First-principles data

Pt2InSbSe2 (space group P2_1, no. 4); DFT (r2SCAN); V/N 21.1 Å3/atom
NaLiTiOF4 (space group Pnma, no. 62); r2SCAN+rVV10; V/N 12.9 Å3/atom
BaIrAl4Si2 (space group P4/mmm, no. 123); DFT (r2SCAN); V/N 19.2 Å3/atom
Ni2SbTe2 (space group P6_3/mmc, no. 194); DFT (r2SCAN); V/N 21.7 Å3/atom; vs experiment: volume = 20.63 Å³/atom (diffraction)
Li4CuAgSb2 (space group P2/m, no. 10); r2SCAN+rVV10; V/N 18.7 Å3/atom
MgZrN2 (space group I4_1/amd, no. 141); DFT (r2SCAN); V/N 11.4 Å3/atom
Na3CuSn2Ge2 (space group Pmmn, no. 59); hybrid DFT (HSE06); V/N 25.7 Å3/atom
NiRhIn2 (space group P4/mmm, no. 123); r2SCAN+rVV10; V/N 15.6 Å3/atom
Ir2B (space group P4_2/mnm, no. 136); DFT (r2SCAN); V/N 12.5 Å3/atom
Nb6V3O11 (space group R-3m, no. 166); r2SCAN+U; V/N 12.1 Å3/atom
GaAlP2 (space group R3m); DFT (r2SCAN); V/N 20.4 Å3/atom
TmOI (space group P4/nmm, no. 129); r2SCAN+D4; V/N 23.0 Å3/atom; vs experiment: volume = 23.08 Å³/atom (diffraction)
MoAs2Te2 (space group P3m1, no. 156); DFT (r2SCAN); V/N 27.6 Å3/atom
SrOs3RhB4 (space group P2, no. 3); DFT (r2SCAN); V/N 12.9 Å3/atom
Mo5Ir3 (space group Amm2, no. 38); DFT (r2SCAN); V/N 15.0 Å3/atom
Hf8Ti3Ta5Al12 (space group P6mm, no. 183); DFT (r2SCAN); V/N 17.6 Å3/atom